{"formula": "hexagonal diamond silicon", "experiment": "band gap = 1.2 eV (4-layer polytype, optical transmission)", "xc": "optB88-vdW", "calculated Eg [eV]": 0.61}
{"formula": "orthorhombic LuYAl2O6", "sg": "Imm2, orthorhombic", "case": "on the lattice of LaYAl2O6", "xc": "HSE06", "calculated Eg [eV]": 5.91}
{"formula": "rhombohedral Ge5Si9", "sg": "R3m, rhombohedral", "xc": "GFN1-xTB (tight binding)", "calculated Eg [eV]": 0.16}
{"formula": "monoclinic GeSiAs2O", "sg": "Cc, monoclinic", "case": "-2.4% biaxial strain in the (100) plane", "xc": "HSE06@PBE", "remark": "doubtful: the step to a band edge, which was taken from another method's bands, may not hold here", "calculated Eg [eV]": 1.17}
{"formula": "monoclinic TiRu3O8", "sg": "C2/m, monoclinic", "case": "-2% uniaxial strain along [001]", "xc": "LDA", "calculated Eg [eV]": 0.00}
{"formula": "cubic ordered Sc0.75Al0.25N", "sg": "Pm-3m, cubic", "xc": "HSE06", "calculated Eg [eV]": 1.47}
{"formula": "orthorhombic Zn7S6Se", "sg": "Imm2, orthorhombic", "case": "-0.5% biaxial strain in the (001) plane", "xc": "r2SCAN", "calculated Eg [eV]": 2.39}
{"formula": "monoclinic SnSi3CGe3", "sg": "Cm, monoclinic", "case": "+1% uniaxial strain along [100]", "xc": "HSE06@PBE", "remark": "doubtful: the step to a band edge, which was taken from another method's bands, may not hold here", "calculated Eg [eV]": 0.42}
{"formula": "Sc2AlN3", "sg": "P-3m1", "case": "+1.2% uniaxial strain along [0001]", "xc": "HSE06", "calculated Eg [eV]": 1.53}
{"formula": "orthorhombic Y2AlN3", "sg": "Immm, orthorhombic", "xc": "r2SCAN", "calculated Eg [eV]": 1.06}
{"formula": "PbFI", "case": "nanosheet, +0.75% biaxial strain in its plane", "xc": "HSE06", "calculated Eg [eV]": 3.21}
{"formula": "Si2CN4", "sg": "Aea2", "xc": "WC", "calculated Eg [eV]": 4.20}